Compound, Space group, Method, Result, observed
CdOSeSr, P63mc, r²SCAN, first-neighbor distance r(Cd–O) 2.12 Å; first-neighbor distance r(Sr–O) 2.48 Å; first-neighbor distance r(Cd–Se) 2.65 Å, -
Sc3HfIr2, Pmc21, r²SCAN, ρλ product along the least favorable axis 31.1 ×10⁻¹⁶ Ω m², -
B22H2Li2O43Sr8, P-1, r²SCAN, volume per atom 10.4 Å^3/atom, "volume 10.34 Å³/atom (293 K, diffraction)"
B6O16Si2Sr3, P-1, r2SCAN shifted to the HSE06 gap, "index of refraction at 589 nm along a principal axis tilted 10° from b 1.65; refractive index n for 589 nm light polarised at 30° to the c axis 1.67; n (λ = 589 nm, E at 15° to a) 1.67", -